Computed values

Within SevenNet-0 (machine-learned potential), Mg<sub>3</sub>SeTe<sub>2</sub> [Imm2] is found to have a G<sub>VRH</sub> of 13.05 GPa and a polycrystalline Young's modulus (Hill) of 35.10 GPa.

Within DFT-PBEsol, ordered CuCl<sub>0.25</sub>I<sub>0.75</sub> [Cm] is found to have a hole effective mass (harmonic mean over directions) of 0.469 m_0.

PdAuAg<sub>2</sub> [Pmm2] (-2% biaxial strain in the (001) plane) was studied in PET-MAD-S 1.6 (machine-learned potential), where its V/N equals 16.5 A^3/atom.

Within PET-OMat-S (machine-learned potential), InAuSb<sub>2</sub> [P3m1] (on the lattice of InGaSb2) is found to have an elastic constant C<sub>44</sub> of 2.23 GPa.

Within PET-MAD-S 1.6 (machine-learned potential), ordered In<sub>0.5</sub>Al<sub>0.5</sub>As<sub>0.25</sub>P<sub>0.25</sub>Sb<sub>0.5</sub> [Pmm2] is found to have a V/N of 28.0 A^3/atom.

PbBaZr<sub>2</sub>O<sub>6</sub> [P4/mmm] (+2% uniaxial strain along [100]) was studied in DFT-PBEsol, where its strain energy per atom equals 4.525 meV per atom and its applied uniaxial stress (σ > 0 for tension) equals 5.104 GPa.

ordered Hf<sub>0.25</sub>Zr<sub>0.5</sub>Ti<sub>0.25</sub>O<sub>2</sub> [Pm] (+1.2% uniaxial strain along [100]) was studied in DFT-PBE, where its calculated bandgap energy equals 3.23 eV.

Within HSE03, Ge7Si [Cmm2] (+2% biaxial strain in the (001) plane) is found to have a calculated bandgap energy of 0.34 eV.

Within SCAN, SrSiSb<sub>2</sub> [P3m1] (remark: doubtful: it includes the strain energy of another functional's geometry) is found to have a ΔH<sub>f</sub> of 0.08 eV atom⁻¹.

GeSb2S4 [R3m] (+1% uniaxial strain along [0001]) was studied in DFT (LDA) (remark: doubtful: the k-points may have missed a band edge, or a crossing of bands), where its calculated E<sub>g</sub> (direct) equals 0.361 eV.

Within r²SCAN+D4, S [P3121] (+2.4% biaxial strain in the (11-20) plane, other dimensions held) is found to have a strain energy per atom of 6.998 meV per atom and a mean in-plane stress (negative in compression) of 1.773 GPa.

lutetium tantalate [P-4m2] was studied in DFT-r2SCAN, where its ΔH<sub>f</sub> equals -3.35 eV atom⁻¹.

Sr3Nb2CrO9 [P-3m1] was studied in DFT-r2SCAN, where its largest local magnetic moment (spin contribution) equals 2.630 μ_B.

Within DFT-PBEsol, Mg<sub>2</sub>ZnSi<sub>2</sub> [P2/c] is found to have a density of 3.024 g/cc, a mean nearest-neighbour (NN) spacing of 2.540 Å, a unit-cell parameter a of 5.671 Å, a b-axis length of 4.945 Å, a lattice constant c of 7.223 Å and an angle β between the conventional lattice vectors a and c of 112.7 degrees.

An isolated sheet of lead(II) oxide (-3% uniaxial strain in its plane, at right angles to a shortest lattice vector) was studied in DFT-PBEsol, where its strain energy per atom equals -0.219 meV per atom and its in-plane uniaxial stress (+ tensile, − compressive) equals 0.033 N/m.

lithium iodide [P6<sub>3</sub>/mmc] was studied in GLLB-SC, where its electron effective mass m* equals 0.31 m_0.

Within MS2, ordered In<sub>0.6</sub>Al<sub>0.4</sub>As<sub>0.4</sub>Sb<sub>0.6</sub> [R3m] is found to have a calculated bandgap energy of 0.00 eV.

When FeF2 (amorphous) is measured, the saturation moment per atom is 1.3 μB (film, approximate; saturated at high field, below 21 K, magnetization). Within DFT-HSE06, rutile FeF2 [P42/mnm] (+2.25% shear strain between [110] and [001]) is found to have a net spin moment of 0.00 μ_B/atom.

KMgScN<sub>2</sub> [P-4m2] was studied in PET-OMAD-S+D3(BJ) (machine-learned potential) (remark: without LO-TO splitting), where its top zone-centre optical mode equals 528 cm⁻¹.

Experiment gives HgTe (F-43m) a volume of 33.85 Å³/atom (diffraction). cubic mercury telluride [F-43m] was studied in DFT-PBEsol, where its V/N equals 34.6 A^3/atom.

Within PET-OMat-S (machine-learned potential), CoCu<sub>2</sub>Al [Immm] (+0.75% biaxial strain in the (001) plane) is found to have a V/N of 12.0 A^3/atom.

Y2O2Se [P-3m1] (-1% uniaxial strain along [0001]) was studied in LAK, where its hole effective mass (harmonic mean over directions) equals 0.762 m_0, its strain energy per atom equals 1.076 meV per atom and its applied uniaxial stress (σ > 0 for tension) equals -1.692 GPa.

ordered AlAs<sub>0.5</sub>Sb<sub>0.5</sub> [F-43m] (-0.5% biaxial strain in the (001) plane) was studied in DFT-PBEsol, where its electron effective mass m* equals 0.10 m_0.

KLaZrBiO<sub>6</sub> [F-43m] was studied in MACE-MPA-0 (machine-learned potential) (remark: without LO-TO splitting), where its top zone-centre optical mode equals 751 cm⁻¹.

ScInSiGeO<sub>7</sub> [P1] (+2.4% biaxial strain in the (001) plane, other dimensions held) was studied in r²SCANh, where its calculated bandgap energy equals 4.57 eV.

fcc titanium (-0.8% uniaxial strain along [110]) was studied in spline MEAM (force field), where its strain energy per atom equals 0.403 meV per atom and its applied uniaxial stress (σ > 0 for tension) equals -0.924 GPa.

Within MACE-MPA-0 (machine-learned potential), Ni<sub>3</sub>Cu<sub>3</sub>Sn<sub>2</sub> [Amm2] is found to have a ΔH<sub>f</sub> of -0.09 eV atom⁻¹.

Measurements on AgCrSe2 (hexagonal delafossite-type, polar R3m) find a saturation moment per atom of 0.7 μB (single crystal, in a saturating field, pulsed-field magnetization). Within DFT-PBEsol, silver chromium diselenide [R3m] (spins alternating (10-11) planes) is found to have a net spin moment of 0.00 μ_B/atom.

Within DFT-HSE06, an isolated sheet of Zr<sub>2</sub>SnPtS<sub>8</sub> (on the lattice of Zr2SnPtSe8) is found to have a calculated E<sub>g</sub> (direct) of 1.764 eV.

Within GW (G0W0@PBE), HfSnO<sub>4</sub> [Cmmm] (+1.6% biaxial strain in the (010) plane, other dimensions held) is found to have a calculated bandgap energy of 3.64 eV.

CdZn<sub>2</sub>S<sub>2</sub>Se [I-4m2] (+2% uniaxial strain along [100]) was studied in Stillinger-Weber (force field), where its strain energy per atom equals 2.702 meV per atom and its applied uniaxial stress (σ > 0 for tension) equals 1.944 GPa.

Measurements on YTaO4 (P2/c) find a volume of 12.21 Å³/atom (diffraction). T-yttrium tantalate [I4<sub>1</sub>/a] was studied in PET-OMAD-S (machine-learned potential), where its V/N equals 12.1 A^3/atom.